DFT results

Compound  Space group  Case  observed  Functional  Remark  Result
SnSe containing 10^18.83 Na atoms/cm³, grown at 370 °C and anion richness 1 (0 = anion-poor, 1 = anion-rich)  -  -  -  Ours   (r2SCAN)  -  log10 of the holes per cm³ 19.65; log10 of the solubility per cm³ 20.11; supersaturation -0.256 eV
GaSe, doped with 10^16.55 cm⁻³ Cd, grown at 740 °C with anion share 1  -  -  -  HSE06 defect energies in mass action  -  log10 of the holes per cm³ 15.52; log10 of the compensating charge per cm³ 13.58; supersaturation -0.0530 eV
CaHRaSb  #129  -  -  HSE06 hybrid DFT  -  calculated band gap 1.07 eV
Cl–Si–O–Si–H dimers at −1% strain  -  -  -  VASP (PBE, initial state)  -  O 1s shift -0.25 eV; Si 2p shift of the left atom 1.04 eV
ZnSe–ZnS alloy (40% ZnS) doped with Li to 10^16 cm⁻³, grown at 825 °C, anion share 1 and a hydrogen partial pressure of 10^−1 bar, with a post-growth anneal at 500 °C  -  -  -  Ours   (r2SCAN)  hydrogen from H2 or its compound with the anion, whichever gives it the lower chemical potential  log10 of the holes per cm³ 16.99; log10 of the solubility per cm³ 20.08; supersaturation -1.36 eV
Br–Si–NH–Si–F surface dimer  -  -  -  DFT (PBE)  -  strain and crowding energy 0.28 eV per dimer; ionisation energy 5.17 eV
Si(111) terminated with 2/3 H and 1/3 Br under −3% strain  -  -  -  DFT (PBEsol)  counted from the hydrogen-terminated face  added surface stress 0.0787 N/m
L10 PtV  -  (100) slab  -  r2SCAN+rVV10  -  surface energy 2.99 J/m²
RuSiZr  #62  -  RuSiZr (P-62m): volume 15.78 Å³/atom (diffraction)  DFT (PBEsol)  -  volume 15.8 Å³ per atom
ordered Cs0.6Li0.4YO2  #156  -  -  r2SCAN meta-GGA  -  density 5.14 g/cm³; energy above competing phases 50 meV/atom; cohesive energy 5.67 eV/atom
B2Mo2Os  #127  -  -  r2SCAN meta-GGA  -  net moment 0.00 μB per atom
B2 YAu  Pm-3m  -  -  DFT (PBE)  -  density 10.13 g/cm³; energy above competing phases 29 meV/atom; cohesive energy 4.49 eV/atom; states at Fermi level 0.56 per eV per atom
aluminum-doped 4H-SiC with a doping concentration of 10^18.4 cm⁻³, grown at 1900 °C and anion share 0.8  -  -  -  Ours   (r2SCAN)  -  log10 of the holes per cm³ 17.75; acceptor level 0.160 eV; log10 of the compensating charge per cm³ 12.78; supersaturation -1.47 eV
MoSe2 containing 10^20 Nb atoms/cm³, grown at 1100 °C and anion richness 0.7 (0 = anion-poor, 1 = anion-rich)  -  -  -  VASP (PBEsol with hybrid band edges)  -  log10 of the holes per cm³ 19.07; acceptor level 0.147 eV; log10 of the solubility per cm³ 20.77; supersaturation -0.573 eV
Cl2F2Zr  #139  -  -  r2SCAN+rVV10  -  volume 24.2 Å³ per atom
F3InSn  #147  -  -  optB86b-vdW  -  density 4.60 g/cm³; energy above competing phases 61 meV/atom
CrH6La2  #225  -  -  HSE06 hybrid DFT  -  calculated band gap 0.29 eV
α-pentalithium aluminate  -  element: Li, temperature: 600, vacancies: 2  -  PET-MAD corrected by r2SCAN, by classical dynamics  an upper limit  log10 of Li's tracer diffusion coefficient (or its upper limit) at 600 K with 2% of its sites empty, in dynamics under a potential corrected by DFT -7.18 cm²/s; log ionic conductivity of Li (or its upper limit) at 600 K with 2% of its sites empty -1.81 log₁₀ of S/cm
N-doped V Σ3(111) grain boundary  -  -  -  Ours   (PBE)  -  segregation energy -0.396 eV per solute; embrittling potency -0.698 eV per solute; segregation energy of the least bound solute -0.396 eV; boundary expansion 0.215 Å
BaY2BeO5  I4/mcm  -  -  r2SCAN meta-GGA  -  calculated least direct gap 4.41 eV
As3Ir2Ni2Tb2  #119  -  -  r2SCAN meta-GGA  -  energy of formation -0.89 eV per atom
NaCl-type tin arsenide  -  (100) slab  -  DFT (PBE)  -  surface energy 0.31 J/m²
BaLu2O4  Fd-3m  -  -  DFT-LDA  -  energy of formation -3.58 eV per atom
AuCd-type IrMo  -  (101) slab  -  DFT (PBE)  -  work function 4.39 eV
VOF3  Cc  compare: structure  -  PBEsol against the same structure  -  energy in PBEsol above the lower structure in its try's report 17 meV per atom
CsLuTe2  #164  -  -  r2SCAN+rVV10  -  density 6.19 g/cm³; energy above competing phases 22 meV/atom; cohesive energy 4.15 eV/atom
BGd2Ir6  #225  -  -  r2SCAN meta-GGA  -  energy of formation -0.64 eV per atom
20-µm-thick zinc-blende AlN drift layer with a doping concentration of 2×10¹⁵ cm⁻³  -  -  -  VASP (mBJ)  an upper limit  log10 of the tunnelling current at breakdown -20 A/cm²
(Mg, Ag)-codoped CuScO2 (10^20 and 10^17.4 cm⁻³, respectively) grown at 1100 °C and a hydrogen partial pressure of 10^−0.5 bar with anion share 0.45 and copper share 1  -  -  -  HSE06 defect energies in mass-action equilibrium  hydrogen from H2 or its compound with the anion, whichever gives it the lower chemical potential  supersaturation -0.0336 eV
Lu3Ni7B2  P63/mmc  -  -  r2SCAN meta-GGA  -  energy of formation -0.54 eV per atom
HfTa  Pm-3m  -  -  DFT (PBE)  -  volume 20.1 Å³ per atom
Pd2Re3  #164  -  -  BEEF-vdW  -  energy of formation 0.05 eV per atom